DFT results

compound; space group; case; expt.; theory; calculated band gap [eV]
BaAg2Si; R3m; using the BaCu2Si cell parameters; -; HISS; 0.00
r-BN; -; pressurized to 6 GPa; BN (3-layer polytype, R3m) at ambient pressure: optical gap 5.95 eV (8 K, micro-photoluminescence); non-SCC DFTB+LJ (tight binding); 3.98
Pb2ZrSnO6; P4mm; using the Pb2ZrTiO6 cell parameters; -; HSEsol; 3.37
Ti3Si4C7; R3m; pressurized to 4.5 GPa; -; BEEF-vdW; 0.94
alpha-SnSe; Pnma; -1.5% strain applied along the [001] axis; unstrained SnSe (orthorhombic GeS type, Pnma): band gap 0.9 eV; r²SCANh; 1.29
Ti3MoAl2; P4/mmm; pressurized to 6 GPa; -; HSE; 0.00
MgIrRuCoC; Pmmm; -; -; LDA; 0.00
PrLi2In; Fm-3m; -; -; GGA-PBEsol; 0.00